Crystal; Symmetry; System; Theory; Result; measured
Co3Ga; Fm-3m; -; LDA; "electronic DOS in a window of about ±0.2 eV centered on the Fermi energy 1.420 states/eV per atom; average electron speed at the Fermi level 1.814 10⁵ m/s; spin polarization P close to the Fermi level -65.80 %; largest on-site spin moment 1.506 μ_B"; -
NaTaF6; Fm-3m; +1% biaxial strain in the (111) plane; HSE06; "length of lattice vector a 8.431 Å; mass density 3.526 g/cm³; average distance from each atom to its closest neighbor 1.957 Å; smallest first-neighbour distance of tantalum 1.906 Å; d_max from Ta to its first coordination shell 1.906 Å; relative change in the (111) interplanar spacing -1.381 %"; unstrained NaTaF6 (Fm-3m): a = 8.28 Å (powder X-ray diffraction)